Mg2Sb2O7 (C2/m) by SCAN+rVV10 => energy of formation -2.06 eV per atom
germanium disulphide (I4̄2d) by DFT-r2SCAN => volume 24.2 Å³ per atom [observed: volume = 22.88 Å³/atom (diffraction)]